Simulation summary

Compound  Space group  Case  Method  Remark  Result  measured
perovskite GdScO3  -  -  PBEsol ΔSCF, scaled to measurement  -  estimated energy of the first Ce³⁺ 4f–5d absorption band 3.54 eV  -
VMnFe4Si2  R-3m  -  r²SCAN  -  max. atomic moment 3.01 Bohr magnetons; magnetization 0.54 T; magnitude of the spin polarization at the Fermi level 100 %; energy of the lowest non-ferromagnetic order relative to the ferromagnetic state 8 meV per magnetic atom  -
La2CdBi4  P-4m2  -  r2SCAN+rVV10  -  calculated energy band gap 0.00 eV  -
Cd2SnGeAs4  I-4  interstitial H  a hydrogen-like model (on r2SCAN+rVV10's band mass)  a hydrogen-like estimate  min(ET − EV, EC − ET) for the deepest defect level 0.00 eV; donor level below the CBM 0.00 eV  -
Rb4CdP2  R-3m  -  HSE  -  calculated direct band gap 1.51 eV; calculated fundamental gap including spin–orbit effects 1.33 eV  -
FeRh2Te4  C2/m  -  r2SCAN+rVV10  -  mean atomic volume 23.6 A^3/atom  -
(0001) Rh2Bi3 surface  P6_3/mmc  -  r²SCAN  -  E_vac − EF 4.15 eV  -
CaV2O4  I4_1/a  -  r²SCAN  -  heat of formation -2.80 eV/atom  -
Sr2Ca4N3Cl3  P-3m1  -  r²SCAN  -  calculated energy band gap 2.46 eV  -
Ba3In2O6  Pmc21  -  r²SCAN  -  B0 97 GPa  -
InTi3N2  P6_3/mmc  -  r²SCAN  -  net magnetization 0.00 μB per atom  -
CrTi7S24  Cm  -  r2SCAN+rVV10  -  theoretical density 3.23 g cm⁻³; decomposition energy (negative if stable) 25 meV atom⁻¹; cohesive energy Ec 4.56 eV/atom  -
Tb4As3S  I4/mmm  -  r²SCAN  4f moments left out  net magnetization 0.00 μB per atom  -
zinc-blende AlAs  F-43m  -  r2SCAN+rVV10  -  mean atomic volume 22.7 A^3/atom  volume 22.67 Å³/atom (diffraction)
(11-20) ordered SnSe0.0625S1.9375 surface  R3m  -  r²SCAN  perhaps lowered by a distortion  surface energy per unit area 0.45 J/m²  -
V4GaSnC2  P-6m2  -  r²SCAN  -  calculated energy band gap 0.00 eV  -